{"formula": "B20 NiSi", "case": "Si-site Sn, 25% Sn", "xc": "LDA", "density of states N(E) averaged over approximately EF ± 0.4 eV [states/eV per atom]": 0.409}
{"formula": "MoP2", "sg": "Cmc21", "case": "Ag substituting for Mo, 25% Ag", "xc": "r2SCAN", "density of states N(E) averaged over approximately EF ± 0.4 eV [states/eV per atom]": 0.306}
{"formula": "Fe11Si", "sg": "C2/m", "xc": "r2SCAN+rVV10", "density of states N(E) averaged over approximately EF ± 0.4 eV [states/eV per atom]": 0.583, "spin polarisation of the electronic states near the Fermi level [%]": -38.40, "maximum local spin moment [μB]": 2.788}
{"formula": "RhPtAg", "sg": "P4/nmm", "case": "Pt-site Ni, 25% Ni", "xc": "r2SCAN+rVV10", "density of states N(E) averaged over approximately EF ± 0.4 eV [states/eV per atom]": 0.964}
{"formula": "Ti3Ta2NbRu6", "sg": "P4mm", "xc": "optB88-vdW", "density of states N(E) averaged over approximately EF ± 0.4 eV [states/eV per atom]": 1.088}
{"formula": "In3SnBi", "sg": "C2/m", "xc": "r2SCAN", "remark": "doubtful", "density of states N(E) averaged over approximately EF ± 0.4 eV [states/eV per atom]": 0.424}
{"formula": "Mg9LaY2", "sg": "R-3m", "xc": "mBEEF", "density of states N(E) averaged over approximately EF ± 0.4 eV [states/eV per atom]": 0.806}
{"formula": "Mn5B2Ge", "sg": "Fmmm", "case": "neutral Ge vacancy, 32-atom cell", "xc": "r2SCAN", "density of states N(E) averaged over approximately EF ± 0.4 eV [states/eV per atom]": 0.501, "spin polarisation of the electronic states near the Fermi level [%]": 13.54, "net magnetic moment of the simulation cell (spin only) [μB]": 39.71, "maximum local spin moment [μB]": 2.843}
{"formula": "C11b Cr2Al", "sg": "I4/mmm", "case": "Cr-site Hf, 1 in 18", "xc": "LDA", "density of states N(E) averaged over approximately EF ± 0.4 eV [states/eV per atom]": 0.810}
{"formula": "Nb2CuC", "sg": "P63/mmc", "case": "neutral C vacancy, 32-atom cell", "xc": "OFR2", "density of states N(E) averaged over approximately EF ± 0.4 eV [states/eV per atom]": 0.678}
{"formula": "In3Te4", "sg": "R-3m", "case": "In-site Ga (site 1 of 2), 1 in 12", "xc": "HSE12", "density of states N(E) averaged over approximately EF ± 0.4 eV [states/eV per atom]": 0.165}
{"formula": "Ta2Te3", "sg": "P21/m", "xc": "optB88-vdW", "density of states N(E) averaged over approximately EF ± 0.4 eV [states/eV per atom]": 0.391}
{"formula": "Zr3Pd5", "sg": "P4/mmm", "case": "neutral antisite Zr on the Pd sublattice (site 2 of 3), 32-atom cell", "xc": "MS1", "density of states N(E) averaged over approximately EF ± 0.4 eV [states/eV per atom]": 0.651}
{"formula": "NbPd9Al2", "sg": "P4/mmm", "xc": "HISS", "density of states N(E) averaged over approximately EF ± 0.4 eV [states/eV per atom]": 0.220}
{"formula": "PtAgCu2", "sg": "R-3m", "case": "Pt-site Co, 12.5% Co", "xc": "r2SCAN", "density of states N(E) averaged over approximately EF ± 0.4 eV [states/eV per atom]": 0.391, "spin polarisation of the electronic states near the Fermi level [%]": -6.22, "maximum local spin moment [μB]": 2.091}
{"formula": "HfNiAuAl", "sg": "P-3m1", "case": "neutral Al vacancy (next to 6 Ni), 32-atom cell", "xc": "r2SCAN", "density of states N(E) averaged over approximately EF ± 0.4 eV [states/eV per atom]": 0.446}
{"formula": "Ti4Co7Ge6", "sg": "Im-3m", "case": "Ge-site Sb, 8.33% Sb", "xc": "PBEsol", "density of states N(E) averaged over approximately EF ± 0.4 eV [states/eV per atom]": 0.813}
{"formula": "La2AlSi", "sg": "Pmc21", "case": "Si-site As, 1 in 8", "xc": "r2SCAN", "density of states N(E) averaged over approximately EF ± 0.4 eV [states/eV per atom]": 0.827}
{"formula": "Zr5S8", "sg": "C2/m", "case": "neutral Zr vacancy (site 3 of 3), 26-atom cell", "xc": "r2SCAN", "density of states N(E) averaged over approximately EF ± 0.4 eV [states/eV per atom]": 0.316}
{"formula": "HfZr3CN3", "sg": "Pm-3m", "xc": "vdW-DF-C09", "density of states N(E) averaged over approximately EF ± 0.4 eV [states/eV per atom]": 0.305}
{"formula": "CoCu", "sg": "P3m1", "xc": "HSE06", "remark": "doubtful: the run may have ended in a false, metastable or unconverged electronic or spin state", "density of states N(E) averaged over approximately EF ± 0.4 eV [states/eV per atom]": 0.336, "spin polarisation of the electronic states near the Fermi level [%]": -37.23, "maximum local spin moment [μB]": 2.036}
{"formula": "W3P", "sg": "I-42m", "xc": "AM05", "density of states N(E) averaged over approximately EF ± 0.4 eV [states/eV per atom]": 0.586}
{"formula": "Ge3SiC", "sg": "C2/m", "xc": "HSE06", "density of states N(E) averaged over approximately EF ± 0.4 eV [states/eV per atom]": 0.033}
{"formula": "Hf3Se", "sg": "I-4", "xc": "PBEsol", "density of states N(E) averaged over approximately EF ± 0.4 eV [states/eV per atom]": 0.679}
{"formula": "ScPd8", "sg": "C2/m", "xc": "r2SCAN", "density of states N(E) averaged over approximately EF ± 0.4 eV [states/eV per atom]": 0.942}
{"formula": "YTiO3", "sg": "R3c", "xc": "r2SCAN", "density of states N(E) averaged over approximately EF ± 0.4 eV [states/eV per atom]": 0.286, "spin polarisation of the electronic states near the Fermi level [%]": 97.77, "frequency of the highest optical mode at Γ in the computed cell [cm^-1]": 539.2, "maximum local spin moment [μB]": 0.707, "enthalpy of mixing ΔH_mix from the R-3c end members Ti2O3 and Y2O3 [meV/atom]": 17.38, "experiment": "YTiO3 (Pnma): ordered moment = 0.753 μB (for Ti, the component along the 7.6 Å axis, at 2 K, by neutron diffraction, on a powder)"}
{"formula": "SrMg6In2", "sg": "P4/mmm", "xc": "HSE06", "density of states N(E) averaged over approximately EF ± 0.4 eV [states/eV per atom]": 0.330}
{"formula": "D022 NbPd3", "sg": "I4/mmm", "case": "Si substituting for Pd (site 2 of 2), 1 in 27", "xc": "PBEsol", "density of states N(E) averaged over approximately EF ± 0.4 eV [states/eV per atom]": 0.563}
{"formula": "BaAu3Ge", "sg": "C2/m", "case": "Au-site Zn (4-fold site), 1 in 18", "xc": "HISS", "density of states N(E) averaged over approximately EF ± 0.4 eV [states/eV per atom]": 0.343}
{"formula": "Co3Ni5Cu2", "sg": "P3m1", "case": "Ni-site Al (site 5 of 5), 20% Al", "xc": "r2SCAN", "density of states N(E) averaged over approximately EF ± 0.4 eV [states/eV per atom]": 0.844, "spin polarisation of the electronic states near the Fermi level [%]": -64.03, "maximum local spin moment [μB]": 2.022}
{"formula": "MgHfZn2", "sg": "Fm-3m", "case": "Zn-site Au, 1 in 16", "xc": "HSE06", "density of states N(E) averaged over approximately EF ± 0.4 eV [states/eV per atom]": 0.263}
{"formula": "Mg14ZrAl", "sg": "Amm2", "case": "Mg-site Ag (site 5 of 7), 1 in 28", "xc": "HSE06", "density of states N(E) averaged over approximately EF ± 0.4 eV [states/eV per atom]": 0.377}